r²SCAN gives CoAg3Cu2 (space group P3m1) an average volume per atom of 14.5 A^3/atom. BLYP gives the (110) surface of YbPdBi (space group F-43m) (9.4 Å film) an electronic DOS in a window of about ±0.2 eV centered on the Fermi energy of 0.797 states/eV per atom. MS-B86bl predicts that a Zn_Au center in AuInSn (space group P6_3mc) (1 in 8) (remark: doubtful: it includes the strain energy of another functional's geometry) has a ΔE_sub of 0.72 eV. r²SCAN+SOC gives a Sr_Ca center (18-fold site) in CaPt3PdB (space group P6/mmm) (25% Sr) an electronic DOS in a window of about ±0.4 eV centered on the Fermi energy of 0.439 states/eV per atom. r²SCAN gives HfOsAs (space group P31m) an electronic DOS in a window of about ±0.4 eV centered on the Fermi energy of 0.427 states/eV per atom. BLYP predicts that an ordered CdSe0.5Te0.5(110) slab (space group I-42d) (8.9 Å film) has an electron affinity χ of 4.05 eV. GGA-PBEsol predicts that V4O3F5 (space group Imm2) has a maximum local spin moment of 1.914 μB. GGA-PBEsol gives a neutral Ca vacancy in BaCaCuBiO5 (space group P4mm) (36-atom cell) an electronic DOS in a window of about ±0.4 eV centered on the Fermi energy of 0.227 states/eV per atom. r²SCAN predicts that a NaNpCO5(100) slab (space group Pmn2_1) (7.3 Å film) (remark: doubtful: the cell isn't fully relaxed) has a WF of 2.79 eV. mBEEF predicts that a neutral W-on-Te antisite (site 1 of 3) in W2SeTe3 (space group P-3m1) (48-atom cell, from the pure elements) (remark: doubtful: it includes the strain energy of another functional's geometry) has an energy of formation of 4.75 eV. HSE predicts that the (001) surface of Mn2Pt6Ni (space group Fmmm) (11.6 Å film) (remark: not the ground state; doubtful) has a WF of 5.02 eV. Experimentally, YTe (Fm-3m) has a volume of 28.30 Å³/atom (diffraction). rev-vdW-DF2 predicts that rocksalt YTe has an average volume per atom of 29.2 A^3/atom.